With PBEsol, we obtain for Pt₅Al (No. 189) an elastic stiffness constant C33 of 358.6 GPa, an elastic stiffness constant C44 of 50.57 GPa, a νH of 0.391, a longitudinal sound velocity vl (polycrystalline) of 4.261 km s⁻¹, a S-wave velocity of the polycrystalline material of 1.802 km s⁻¹ and an elastic Debye temperature θD of 246.8 K.
With PBEsol, we obtain for MoIr₂Si₂ (No. 164) an elastic stiffness constant C33 of 312.8 GPa, an elastic stiffness constant C44 of 53.24 GPa, an isotropically averaged Drude plasma energy of 5.851 eV, an unscreened plasma energy in the basal plane of 6.110 eV, a c-axis unscreened plasma energy of 5.293 eV and a directionally averaged resistivity–mean free path product of 8.578 10⁻¹⁶ Ω m².
With SCAN, we obtain for Mo₂NiRh (No. 65) a volume of 13.7 Å^3/atom.
With r2SCAN, we obtain for Ag2ZnSnS4 (I-4) (at 2 GPa) a volume of 22.3 Å^3/atom.
Calculations on TaPt₂ (No. 71) with optB88-vdW yield a density of states within about 0.2 eV of the Fermi energy of 0.560 states/eV per atom and a mean Fermi velocity ⟨vF⟩ of 5.762 10⁵ m/s.
With PBEsol, we obtain for ordered Ba₂Si₀.₅Ge₀.₅S₂Se₂ (No. 6) a static dielectric constant ε0 of 12.4.
With r2SCAN+SOC, we obtain for Ir₈PdPt (No. 83) a calculated band gap of 0.00 eV.
With PBEsol, we obtain for W3TiC4 (Cmmm) a formation energy from the elements of -0.19 eV/atom.
Calculations on In2S (Cmcm) (-3% biaxial strain in the (001) plane) with r2SCAN yield a frequency of the lowest Γ-point optical mode (negative values denote imaginary frequencies) of -55.31 cm^-1.
With r2SCAN+SOC, we obtain for HfMoGa (No. 74) a density of states within about 0.2 eV of the Fermi energy of 0.640 states/eV per atom.
With r2SCAN, we obtain for Mg₂RhAu₄ (No. 139) a bulk resistivity at room temperature of 12.9 uOhm cm.
With r2SCAN, we obtain for Bi₂ScAlO₆ (No. 146) (ε_biax = +1.5% in the (0001) plane) (remark: without LO-TO splitting) a top zone-centre optical mode of 695 cm^-1.
With AM05, we obtain for ordered Mg₀.₄Cd₀.₄Hg₀.₂Te (No. 160) (ε_biax = -3.6% in the (0001) plane) an elastic strain energy of 19.80 meV per atom and a ⟨σ∥⟩ (tension positive) of -2.655 GPa.
Calculations on Ti2NbMoN2 (Imm2) (on the lattice of Ti2VMoN2) with PBEsol yield an EPC constant λ of 0.594 and a mean free path of electrons at 300 K of 2.644 nm.
Calculations on wurtzite BeS with PBEsol yield a volume of 14.2 Å^3/atom.
Calculations on Cu₇Ge (No. 225) with HSE12s (remark: without LO-TO splitting) yield a top zone-centre optical mode of 226 cm^-1.
Calculations on RhNiCd₂ (No. 123) with HSE06 yield a volume of 15.6 Å^3/atom.
Calculations on Rb₂K₃AuO₂Te (No. 25) with HSE06 yield a calculated direct gap Eg,dir of 2.537 eV and a harmonic mean of the directional hole effective masses of 1.763 m0.
With GFN1-xTB (tight binding), we obtain for ordered PbSe₀.₈Te₀.₂ (No. 166) (ε_biax = +1% in the (0001) plane) a frequency of the lowest Γ-point optical mode (negative values denote imaginary frequencies) of -65.66 cm^-1.
Calculations on RuPd (No. 129) with PBEsol yield a calculated band gap of 0.00 eV.
Calculations on Hg2Pd3 (C2/m) (on the lattice of Hg2Ag3) with PBEsol yield a frequency of the lowest Γ-point optical mode (negative values denote imaginary frequencies) of 60.24 cm^-1.
With r2SCAN0, we obtain for Al4PAs3 (Pm) a calculated direct gap Eg,dir of 3.302 eV.
With DD-RSH-CAM, we obtain for InGa₂P₂As (No. 119) (external pressure of 6 GPa) a calculated direct gap Eg,dir of 1.921 eV.
Calculations on Ba₃Ga₂O₆ (No. 139) with PBEsol yield a bulk modulus of 108 GPa.
With r2SCAN+D3(BJ)-ATM, we obtain for LiTaS₃ (No. 161) (remark: doubtful) a static dielectric constant ε0 of 93.9.
With HSE06+D3(BJ), we obtain for LaSc₂Br₃At₆ (No. 8) (remark: without LO-TO splitting) a top zone-centre optical mode of 247 cm^-1.
With optB88-vdW, we obtain for BaPbCl4 (P4/mmm) a bulk modulus of 36 GPa.
Calculations on Li4SSe (P4/mmm) with PBEsol on HSE06 bands with spin–orbit coupling yield a mean mobility of electrons over crystal directions at 300 K of 125.0 cm²/Vs, an electron mobility perpendicular to the c axis at 300 K of 112.2 cm²/Vs and an electron mobility parallel to c at 300 K of 150.5 cm²/Vs.
With SevenNet-l3i5 (machine-learned potential), we obtain for Ba2MgBi2 (Cmc21) a formation energy from the elements of -0.82 eV/atom.
With PBEsol, we obtain for ordered In₂.₅Ga₀.₅P₂Bi (No. 156) (remark: without LO-TO splitting) a top zone-centre optical mode of 327 cm^-1.
Calculations on GdCuO₂ (No. 166) with HSE06 yield a volume of 16.1 Å^3/atom.
With LDA (VWN), we obtain for Bi₂Se₂Te (No. 12) a calculated band gap of 0.60 eV. Experiment gives Bi2Se2Te (alloy, R-3m) a band gap of 0.25 eV (ARPES at 10-80 K).